DFT results

## SnF3 (R-3)
DD-r2SCANH with spin-orbit coupling results
theoretical Eg: 6.46 eV

## MgHg2ZnS4 (P222_1)
HSE06 hybrid DFT results
theoretical Eg: 1.60 eV

## HfZrO4 (P21212)
HSE06 hybrid DFT results
theoretical Eg: 6.08 eV

## BaNbO2N (P4mm)
DD-r2SCANH with spin-orbit coupling results
theoretical Eg: 3.22 eV
expt.: BaNbO2N (alloy, Pm-3m): band gap 1.8 eV (optical absorption edge)

## tin monosulfide (P2_13)
r2SCAN meta-GGA results
theoretical Eg: 1.95 eV
expt.: SnS (orthorhombic, Pnma): band gap 1.08 eV

## YTe7 (Pm-3m)
DFT (PBE) results
theoretical Eg: 0.00 eV

## lead(II) bromide (Fm-3m)
DD-RSH-CAM with spin-orbit coupling results
theoretical Eg: 3.53 eV
expt.: PbBr2 (Pnma): optical gap 3.97 eV (8 K, polarized reflectance)

## lead orthosilicate (R3)
DD-r2SCANH with spin-orbit coupling results
theoretical Eg: 5.20 eV

## ZrOS (P213)
HSE06 hybrid DFT results
theoretical Eg: 3.54 eV

## CuHgSeI (Pna2_1)
HSE06 hybrid DFT results
theoretical Eg: 1.59 eV

## KB4O6F (R3)
HSE06 hybrid DFT results
theoretical Eg: 7.15 eV

## TiGe2O6 (P-31m)
HSE06 hybrid DFT results
theoretical Eg: 3.77 eV

## RbSnCl2F (Cm)
HSE06 hybrid DFT results
theoretical Eg: 5.01 eV

## TaCrH3 (P4/nmm), without spin polarization
r2SCAN meta-GGA results
theoretical Eg: 0.00 eV

## Zr2H2O3 (R-3m)
vdW-DF3-opt2 results
theoretical Eg: 2.66 eV

## Hg3Ga2S2Br4 (P-1)
HSE06 hybrid DFT results
theoretical Eg: 2.98 eV

## MgZnTe2 (P-4m2)
an optimally tuned hybrid with spin-orbit coupling results
theoretical Eg: 2.91 eV

## Sn2(SO4)F2 (C2/c)
HSE06 hybrid DFT results
theoretical Eg: 4.65 eV

## PbMoO4 (I41/amd)
HSE06 hybrid DFT results
theoretical Eg: 3.97 eV

## ScZn3P3 (R3m)
HSE06 hybrid DFT results
theoretical Eg: 0.66 eV

## BiNbO4 (C2/c)
HSE06 hybrid DFT results
theoretical Eg: 3.76 eV
expt.: BiNbO4 (phase not stated): band gap 3.5 eV

## Li4HfTiN4 (P2/m)
HSE06 hybrid DFT results
theoretical Eg: 2.10 eV

## RbF2 (C2/m)
r2SCAN+rVV10 results
theoretical Eg: 1.51 eV

## Bi(C2O4)F (C2/m)
HSE06 hybrid DFT results
theoretical Eg: 4.45 eV